Within HSE06, BaSr3O3 (Imm2) (+1% biaxial strain in the (001) plane) is found to have a mean atomic volume of 27.8 A^3/atom.
Within PBEsol, Hf3TiCr2Si4 (Amm2) (+1% uniaxial strain along [100]) is found to have a mean atomic volume of 15.3 A^3/atom.
Within PBEsol, InBiS2 (R-3m) is found to have a mean atomic volume of 25.1 A^3/atom.
Within r2SCAN, Lu3ScGe4 (Cm) (+1% biaxial strain in the (010) plane) is found to have a mean atomic volume of 20.8 A^3/atom.
lithium zinc silicate (C2/m) was studied in rigid-ion Morse (force field), where its mean atomic volume equals 8.4 A^3/atom.
Mo2Ag2CoAl3 (P4mm) was studied in PBEsol, where its mean atomic volume equals 14.8 A^3/atom.
InAl5As3P3 (P3m1) was studied in GFN1-xTB (tight binding), where its mean atomic volume equals 22.3 A^3/atom.
Experimentally, TaSn2 (Fddd) has a volume of 22.04 Å³/atom (diffraction). TaSn2 (Fddd) was studied in HSE06, where its mean atomic volume equals 22.2 A^3/atom.
Within PBEsol, In2Ga2P3Sb (Cm) (+1.5% biaxial strain in the (010) plane) is found to have a mean atomic volume of 25.3 A^3/atom.
Ni2CuIn (Fm-3m) was studied in PBEsol, where its mean atomic volume equals 12.8 A^3/atom.
Within PBEsol, Ge7S5Se2 (R-3m) (at 4 GPa) is found to have a mean atomic volume of 18.7 A^3/atom.
Within PBEsol, Ga2GeO5 (Cmcm) is found to have a mean atomic volume of 10.8 A^3/atom.
In5PAs4 (Imm2) (+2.25% biaxial strain in the (100) plane) was studied in r2SCAN, where its mean atomic volume equals 28.8 A^3/atom.
MgPbSSe (P-6m2) (+1.6% biaxial strain in the (0001) plane) was studied in SCAN, where its mean atomic volume equals 23.8 A^3/atom.
Measurements on C13H10N4O5 (C2) at ambient pressure find a volume of 9.89 Å³/atom (120 K, diffraction). Within r²SCAN+D3(BJ), C13H10N4O5 (C2) (at 2 GPa) is found to have a mean atomic volume of 8.7 A^3/atom.
Measurements on GaP (F-43m) find a volume of 20.24 Å³/atom (diffraction). Within TPSS, rock-salt GaP (Fm-3m) is found to have a mean atomic volume of 16.9 A^3/atom.
Within r2SCAN, UCd2O5 (C2/c) (+2% biaxial strain in the (001) plane) is found to have a mean atomic volume of 14.8 A^3/atom.
Measurements on NaAlSi (P4/nmm) find a volume of 21.03 Å³/atom (diffraction). Within LDA, NaAlSi (P4/nmm) is found to have a mean atomic volume of 19.9 A^3/atom.
Sr2HfPbSe6 (P4mm) was studied in optPBE-vdW, where its mean atomic volume equals 31.7 A^3/atom.
As measured, Cs2CeCl6 (P-3m1) has a volume of 32.48 Å³/atom (diffraction). cesium hexachlorocerate(IV) (P-3m1) was studied in SG4, where its mean atomic volume equals 33.2 A^3/atom.
Within PBEsol, Zr2WSi2 (P4/mbm) is found to have a mean atomic volume of 16.7 A^3/atom.
Li2Lu2Pd2PbSi (R3m) was studied in PET-OMat-S (machine-learned potential), where its mean atomic volume equals 17.7 A^3/atom.
Measurements on Cd2SnO4 (Pbam) find a volume of 12.51 Å³/atom (diffraction). Within SG4, cadmium stannate (Fddd) is found to have a mean atomic volume of 14.5 A^3/atom.
As measured, C2H6Cl5TaTe (Cmc21) at ambient pressure has a volume of 17.25 Å³/atom (100 K, diffraction). Within r²SCAN+rVV10, C2H6Cl5TaTe (Cmc21) (at 2 GPa) is found to have a mean atomic volume of 15.5 A^3/atom.
Within r²SCAN+D3(BJ), HfGeSeTe3 (Cmc21) (at 2 GPa) is found to have a mean atomic volume of 26.9 A^3/atom.
Within PBEsol, Sr2RhCoN (P4/mmm) is found to have a mean atomic volume of 20.8 A^3/atom.
Within r2SCAN, Ti5Al2C3 (R-3m) is found to have a mean atomic volume of 13.1 A^3/atom.
K2InGaTe4 (I-4) (I-4 order with 33% unlike pairs) was studied in r2SCAN, where its mean atomic volume equals 38.9 A^3/atom.
Within r²SCAN+D3(BJ), CH3F2NOS (P-1) (-2% biaxial strain in the (100) plane) is found to have a mean atomic volume of 10.9 A^3/atom.
Within PBEsol, SnHg2Be3Se6 (C2) is found to have a mean atomic volume of 25.4 A^3/atom.
Within r²SCAN+rVV10+SOC, CsHg (Pm-3m) is found to have a mean atomic volume of 42.5 A^3/atom.
N (Immm) (at 3 GPa) was studied in MACE-MPA-0+D3(BJ) (machine-learned potential) (remark: doubtful: it relaxed to a cell whose proportions differ from the given one's by over 8%), where its mean atomic volume equals 17.3 A^3/atom.